Calculated properties

tetragonal PtRh2 (space group I4/mmm, no. 139) by SCAN => computed bandgap energy 0.0 eV
tetragonal Zn5Se4Te (space group I-4m2, no. 119) by HSE06 => computed bandgap energy 2.0 eV
monoclinic VSeCl (space group P2_1/m, no. 11) by HSE06+D3(BJ) (remark: doubtful: the cell isn't fully relaxed) => computed bandgap energy 1.3 eV
hexagonal Hf4CuGaC2 (space group P-6m2, no. 187) by HSE12 => computed bandgap energy 0.0 eV
zircon-type YVO4 by LDA+U => computed bandgap energy 3.1 eV [observed: band gap 3.8 eV]
1T-TiS2 (space group P-3m1), +3.6% shear strain between [1-100] and [11-20] by vdW-DF-cx => computed bandgap energy 0.0 eV [observed: TiS2 (P-3m1): band gap 0.3 eV (give or take 0.1, an indirect gap, at an unstated temperature, by angle-resolved photoemission, on a nearly stoichiometric sample)]
Ge3Si (space group R3m), +2% biaxial strain in the (0001) plane by HSE12 => computed bandgap energy 0.9 eV
tetragonal Cs2TaSI5 (space group I4mm, no. 107) by HSE06 => computed bandgap energy 1.9 eV